{"formula": "tetragonal Ni5PdAl2", "sg": "I4/mmm, #139", "xc": "PET-OMat-S (machine-learned potential)", "Hill-averaged shear modulus GH [GPa]": 74.13, "Young's modulus (Voigt–Reuss–Hill average) [GPa]": 195.4, "elastic stiffness c11 [GPa]": 311.0, "elastic stiffness c12 [GPa]": 80.41, "elastic stiffness c13 [GPa]": 147.1, "elastic stiffness c33 [GPa]": 237.3}
{"formula": "rhombohedral SrSnZr2O6", "sg": "R3, #146", "case": "under an applied pressure of 16 GPa", "xc": "HSE", "computed smallest direct gap [eV]": 3.797, "reciprocal of the direction-averaged inverse hole effective mass [m₀]": 2.014}
{"formula": "tetragonal Cu3NbSe4", "sg": "I-42m, #121", "xc": "HSE", "computed smallest direct gap [eV]": 1.194, "measured": "Cu3NbSe4 (P-43m): smallest direct gap = 2.45 eV (powder, optical absorption)"}
{"formula": "cubic Pb2Ta2O7", "sg": "Fd-3m, #227", "case": "constrained to the Ca2Ta2O7 lattice", "xc": "GGA-PBEsol", "Hill-averaged shear modulus GH [GPa]": 93.79, "Young's modulus (Voigt–Reuss–Hill average) [GPa]": 246.7, "elastic stiffness c11 [GPa]": 320.5, "elastic stiffness c12 [GPa]": 173.8, "elastic stiffness c44 [GPa]": 110.6}
{"formula": "BiSbO4", "sg": "Cmmm", "xc": "GGA-PBEsol", "absorption edge at α = 10 μm⁻¹ [eV]": 2.062, "reflectance (589 nm) [%]": 30.26, "real refractive index (589 nm)": 3.333}
{"formula": "rhombohedral Na3VSSe3", "sg": "R3m, #160", "xc": "PET-OMat-S+D3(BJ) (machine-learned potential)", "formation energy [eV per atom]": -0.81}
{"formula": "rhombohedral CaBiF6", "sg": "R-3, #148", "xc": "SevenNet-l3i5 (machine-learned potential)", "remark": "doubtful", "atomic volume [Å^3/atom]": 22.0}
{"formula": "LaBi", "sg": "P4/mmm", "xc": "r²SCAN", "atomic volume [Å^3/atom]": 32.4}